| Compound | Space group | Case | Theory | Remark | Result | expt. |
|---|---|---|---|---|---|---|
| orthorhombic Ni3Pt2Fe2 | Cmmm | - | DFT-PBEsol | - | density of states N(E) averaged over approximately EF ± 0.2 eV 1.142 states/eV per atom; spin polarisation in the vicinity of the Fermi level -51.70 %; highest spin magnetic moment among all atomic sites 2.618 μ_B | - |
| PdPt2AgO6 | Cmmm | +1.6% biaxial strain in the (001) plane | DFT (r2SCAN) | - | density of states N(E) averaged over approximately EF ± 0.2 eV 0.394 states/eV per atom; energy relative to the unstrained structure 6.206 meV/atom; mean in-plane stress (negative in compression) 5.437 GPa | - |
| MnFe5GeGa | Amm2 | +1.5% uniaxial strain along [010] | r2SCAN-L | - | density of states N(E) averaged over approximately EF ± 0.2 eV 0.733 states/eV per atom; spin polarisation in the vicinity of the Fermi level 6.67 %; highest spin magnetic moment among all atomic sites 2.333 μ_B | - |
| cubic Pd5Ca | F-43m | in the unit cell of SrPd5 | DFT-PBEsol | - | density of states N(E) averaged over approximately EF ± 0.2 eV 0.738 states/eV per atom | - |
| orthorhombic CuBa3 | Cmmm | - | hybrid DFT (HSE06) | - | density of states N(E) averaged over approximately EF ± 0.2 eV 0.995 states/eV per atom; average vF 2.797 10⁵ m/s | - |
| cubic Pb3BiPu4 | Pm-3m | - | DFT-PBEsol | not the ground state | density of states N(E) averaged over approximately EF ± 0.2 eV 5.175 states/eV per atom; spin polarisation in the vicinity of the Fermi level 78.04 %; elastic constant C11 141.2 GPa; elastic constant C12 6.85 GPa; elastic constant C44 -4.53 GPa; highest spin magnetic moment among all atomic sites 5.030 μ_B | - |
| MgSc4Al5 | P4/mmm | - | DFT (r2SCAN) | - | density of states N(E) averaged over approximately EF ± 0.2 eV 0.518 states/eV per atom | - |
| Hf4CuAl | P4/mmm | on the lattice of Ti4CuAl | revTPSS | - | density of states N(E) averaged over approximately EF ± 0.2 eV 0.680 states/eV per atom | - |
| cubic Mo5Zr3 | Im-3m | - | DFT (LDA) | - | density of states N(E) averaged over approximately EF ± 0.2 eV 1.137 states/eV per atom | - |
| monoclinic Co4Ge | C2/c | magnetic ordering: ferromagnetic | DFT-PBEsol | - | density of states N(E) averaged over approximately EF ± 0.2 eV 0.955 states/eV per atom; spin polarisation in the vicinity of the Fermi level -41.79 %; highest spin magnetic moment among all atomic sites 1.451 μ_B | - |
| hexagonal SnFe | P6/mmm | - | PBEsol+SOC | - | density of states N(E) averaged over approximately EF ± 0.2 eV 0.899 states/eV per atom; highest spin magnetic moment among all atomic sites 1.786 μ_B; magnitude of the largest atomic orbital magnetic moment 0.056 μ_B | ordered moment 1.85 μB (hexagonal kagome (CoSn type), for Fe, 100 K) |
| hexagonal TaHf2B6 | P6/mmm | - | DFT-PBEsol | - | density of states N(E) averaged over approximately EF ± 0.2 eV 0.188 states/eV per atom; Hill shear modulus 236.2 GPa; E_Hill 554.2 GPa; elastic constant C11 615.7 GPa; elastic constant C12 93.12 GPa; elastic constant C13 170.3 GPa | - |